Simulation summary

Calculations on Ru5Si3 [Pbam] with r2SCAN yield a modulus of elasticity in shear of 123 GPa and an elastic modulus (E) of 319 GPa.

Calculations on Ga₃O₃N [R3̄m] with r2SCAN yield a modulus of elasticity in shear of 110 GPa and an elastic modulus (E) of 281 GPa.

Calculations on MgB4 [Pnma] with r2SCAN yield a modulus of elasticity in shear of 120 GPa and an elastic modulus (E) of 289 GPa.

Calculations on Ge₂SiAs₃ [P3̄m1] with r²SCAN+rVV10 yield a modulus of elasticity in shear of 58 GPa and an elastic modulus (E) of 144 GPa.

Calculations on NbHfAs [Pnma] with r2SCAN yield a modulus of elasticity in shear of 93 GPa and an elastic modulus (E) of 236 GPa.

With r2SCAN, we obtain for Be2Ge2As3P [C2] a modulus of elasticity in shear of 61 GPa and an elastic modulus (E) of 147 GPa.

Calculations on Pr₅Si₄ [P4₁2₁2] with PBEsol yield a modulus of elasticity in shear of 32 GPa and an elastic modulus (E) of 83 GPa.

In the lab, TiPbO3 (P4mm) shows a Young's modulus of 81 GPa (298 K). With r2SCAN, we obtain for PX-phase TiPbO₃ a modulus of elasticity in shear of 42 GPa and an elastic modulus (E) of 105 GPa.

Calculations on TlSr₃Li [Cmcm] with r2SCAN yield a modulus of elasticity in shear of 13 GPa and an elastic modulus (E) of 32 GPa.

With r2SCAN, we obtain for La2BiO2 [I4/mmm] a modulus of elasticity in shear of 32 GPa and an elastic modulus (E) of 82 GPa.

Calculations on AuPd₂NaSi₂ [Imma] with r2SCAN yield a modulus of elasticity in shear of 42 GPa and an elastic modulus (E) of 112 GPa.

With r2SCAN, we obtain for Sc₄YLa₃O₁₂ [Pm] a modulus of elasticity in shear of 86 GPa and an elastic modulus (E) of 220 GPa.

Calculations on InCdAgSe₃ [Cm] with r²SCAN+rVV10 yield a modulus of elasticity in shear of 13 GPa and an elastic modulus (E) of 35 GPa.

Calculations on Heusler ScPd2In [Fm-3m] with r2SCAN yield a modulus of elasticity in shear of 44 GPa and an elastic modulus (E) of 120 GPa.

In the lab, Bi2S3 (Pnma) shows a Young's modulus of 41.5 GPa. Calculations on Bi2S3 [P21/c] with r²SCAN+rVV10 yield a modulus of elasticity in shear of 14 GPa and an elastic modulus (E) of 35 GPa.

With r²SCAN+rVV10, we obtain for Sc₃SbTe₃ [Pm3̄m] a modulus of elasticity in shear of 37 GPa and an elastic modulus (E) of 93 GPa.

Calculations on HfTaRe2 [Fm-3m] with r2SCAN yield a modulus of elasticity in shear of 119 GPa and an elastic modulus (E) of 310 GPa.

Calculations on NiBaO₂ [Cmcm] with r²SCAN+U yield a modulus of elasticity in shear of 31 GPa and an elastic modulus (E) of 83 GPa.

With r²SCAN+U, we obtain for CrPO₄ [Imma] a modulus of elasticity in shear of 78 GPa and an elastic modulus (E) of 192 GPa.

With r2SCAN, we obtain for RhMg₂Er₂ [I4/mmm] a modulus of elasticity in shear of 24 GPa and an elastic modulus (E) of 64 GPa.

Calculations on HfMn3 [I4mm] with r2SCAN yield a modulus of elasticity in shear of 35 GPa and an elastic modulus (E) of 92 GPa.

With r²SCAN+rVV10, we obtain for HgAg₂SiSe₂S₂ [P1] a modulus of elasticity in shear of 15 GPa and an elastic modulus (E) of 40 GPa.

Calculations on SrPtGe2 [Immm] with r2SCAN yield a modulus of elasticity in shear of 48 GPa and an elastic modulus (E) of 122 GPa.

With r2SCAN, we obtain for LaTiSbO6 [P312] a modulus of elasticity in shear of 57 GPa and an elastic modulus (E) of 150 GPa.